compound  space group  functional  result  expt.
ZnCd₂WN₄  Pc, monoclinic  DFT (r2SCAN)  crystal density 7.703 g/cc; mean nearest-neighbour distance 1.991 Å; cell parameter a 5.613 Å; b 5.884 Å; length of lattice vector c 8.878 Å; interaxial angle β in the conventional cell 128.8 deg  -
GeSn2SiO8  P2/m  DFT-PBEsol  crystal density 6.231 g/cc; mean nearest-neighbour distance 1.882 Å; cell parameter a 4.543 Å; b 3.006 Å; length of lattice vector c 9.101 Å; interaxial angle β in the conventional cell 91.26 deg  -
ordered CdAs₁.₅P₀.₅  C2, monoclinic  DFT (r2SCAN)  crystal density 5.396 g/cc; mean nearest-neighbour distance 2.444 Å; cell parameter a 9.079 Å; b 8.107 Å; length of lattice vector c 4.655 Å; interaxial angle β in the conventional cell 120.3 deg  -
ordered Si₀.₂₅Ge₀.₇₅C  P4̄3m, cubic  DFT-PBEsol  crystal density 5.316 g/cc; mean nearest-neighbour distance 1.928 Å; cell parameter a 4.512 Å; average bond length from Si to its 4 closest atoms 1.901 Å; average bond length from Ge to its 4 closest atoms 1.972 Å  -
AlIn₂N₃  Cmc2₁, orthorhombic  DFT-PBE  crystal density 5.933 g/cc; mean nearest-neighbour distance 1.998 Å; cell parameter a 10.28 Å; b 5.918 Å; length of lattice vector c 5.496 Å; average bond length from In to its 4 closest atoms 2.182 Å  -
RbAgTiO₃  C2/c, monoclinic  DFT-PBEsol  crystal density 4.966 g/cc; mean nearest-neighbour distance 2.040 Å; cell parameter a 6.387 Å; b 11.07 Å; length of lattice vector c 5.552 Å; interaxial angle β in the conventional cell 99.94 deg  -
CsK₃Li₂La₂Cl₁₂  P4̄m2, tetragonal  DFT-PBE  crystal density 2.628 g/cc; mean nearest-neighbour distance 2.833 Å; cell parameter a 7.562 Å; length of lattice vector c 10.69 Å; average bond length from Cs to its 12 closest atoms 3.811 Å; average bond length from K to its 12 closest atoms 3.772 Å  -
Sb₄SeS₃I₄  Pm, monoclinic  DFT-PBEsol  crystal density 4.984 g/cc; mean nearest-neighbour distance 2.736 Å; cell parameter a 9.426 Å; b 4.060 Å; length of lattice vector c 10.19 Å; interaxial angle β in the conventional cell 90.81 deg  -
TaNb3O10  Pm  DFT-PBE  crystal density 4.111 g/cc; mean nearest-neighbour distance 1.858 Å; cell parameter a 5.750 Å; b 3.594 Å; length of lattice vector c 12.11 Å; interaxial angle β in the conventional cell 90.03 deg  -
ordered Al₀.₅In₀.₅  P4/mmm, tetragonal  DFT-PBEsol  crystal density 5.568 g/cc; mean nearest-neighbour distance 3.027 Å; average bond length from Al to its 12 closest atoms 3.107 Å; average bond length from In to its 12 closest atoms 3.107 Å  -
In₄AlGa₃P₄As₄  P1, triclinic  DFT-PBEsol  crystal density 4.847 g/cc; mean nearest-neighbour distance 2.444 Å; cell parameter a 7.074 Å; b 7.075 Å; length of lattice vector c 8.139 Å; average bond length from Ga to its 4 closest atoms 2.429 Å  -
InGaAl₄As₄Sb₂  Cm, monoclinic  DFT-PBEsol  crystal density 4.518 g/cc; mean nearest-neighbour distance 2.504 Å; cell parameter a 7.208 Å; b 12.53 Å; length of lattice vector c 7.208 Å; interaxial angle β in the conventional cell 109.4 deg  -
Li₂CrO₄ (dilithium chromate)  Cmcm, orthorhombic  DFT-PBEsol  crystal density 2.899 g/cc; mean nearest-neighbour distance 1.749 Å; cell parameter a 5.654 Å; b 8.431 Å; length of lattice vector c 6.243 Å; average bond length from Li to its 4 closest atoms 2.067 Å  Li2CrO4 (phenacite structure, R-3): density 2.426 g/cm³
Rb₂AgInBrCl₅  I4mm, tetragonal  DFT-PBEsol  crystal density 3.844 g/cc; mean nearest-neighbour distance 2.772 Å; cell parameter a 7.290 Å; length of lattice vector c 10.58 Å; average bond length from Br to its 2 closest atoms 2.713 Å; average bond length from Cl to its 2 closest atoms 2.579 Å  -
Sr₃ZrTiRuO₉  P3m1, trigonal  DFT-PBEsol  crystal density 5.721 g/cc; mean nearest-neighbour distance 2.118 Å; cell parameter a 5.610 Å; length of lattice vector c 6.891 Å; average bond length from Ti to its 6 closest atoms 1.946 Å; average bond length from Zr to its 6 closest atoms 2.052 Å  -
Li₂BaCaH₆  Fm3̄m, cubic  DFT-PBEsol  crystal density 3.028 g/cc; mean nearest-neighbour distance 2.048 Å; cell parameter a 7.565 Å; average bond length from Ba to its 12 closest atoms 2.675 Å; average bond length from Ca to its 12 closest atoms 2.675 Å  -
ordered MgSe₀.₇₅Te₀.₂₅  Cm, monoclinic  DFT (LDA)  crystal density 3.542 g/cc; mean nearest-neighbour distance 2.574 Å; average bond length from Mg to its 4 closest atoms 2.603 Å  -
AlIn3P2As2  Pm  DFT-PBEsol  crystal density 4.782 g/cc; mean nearest-neighbour distance 2.487 Å; cell parameter a 5.859 Å; b 4.148 Å; length of lattice vector c 8.331 Å; interaxial angle β in the conventional cell 90.10 deg  -
Y₃InAs₂Br₆  Fmmm, orthorhombic  DFT-PBEsol  crystal density 4.670 g/cc; mean nearest-neighbour distance 2.720 Å; cell parameter a 11.08 Å; b 11.10 Å; length of lattice vector c 11.69 Å; average bond length from Y to its 6 closest atoms 2.816 Å  -
SnSiGe2O8  Imm2  DFT-PBEsol  crystal density 5.983 g/cc; mean nearest-neighbour distance 1.849 Å; cell parameter a 6.254 Å; b 6.372 Å; length of lattice vector c 5.852 Å; average bond length from Si to its 6 closest atoms 1.823 Å  -
Sc₂Ge₂Se₃S₂  P3̄m1, trigonal  rVV10  crystal density 4.293 g/cc; mean nearest-neighbour distance 2.715 Å; cell parameter a 3.894 Å; length of lattice vector c 15.80 Å; average bond length from Se to its 3 closest atoms 2.695 Å; average bond length from S to its 3 closest atoms 2.774 Å  -
ordered ZnTe₀.₂₅S₀.₇₅  P4̄3m, cubic  DFT-PBE  crystal density 4.513 g/cc; mean nearest-neighbour distance 2.417 Å; cell parameter a 5.631 Å; average bond length from Te to its 4 closest atoms 2.586 Å; average bond length from S to its 4 closest atoms 2.393 Å  -
defect chalcopyrite CdAl₂Te₄  -  DFT-PBE  crystal density 4.758 g/cc; mean nearest-neighbour distance 2.690 Å; cell parameter a 6.287 Å; length of lattice vector c 11.95 Å; average bond length from Al to its 4 closest atoms 2.660 Å  density 5.1 g/cm³ (defect chalcopyrite, structure uncertain), a = 6.011, c = 12.21 Å (powder)
CsRbPdBr6  F-43m  DFT (r2SCAN)  crystal density 4.453 g/cc; mean nearest-neighbour distance 2.776 Å; cell parameter a 10.62 Å; ⟨d_NN⟩ for Br 2.495 Å  -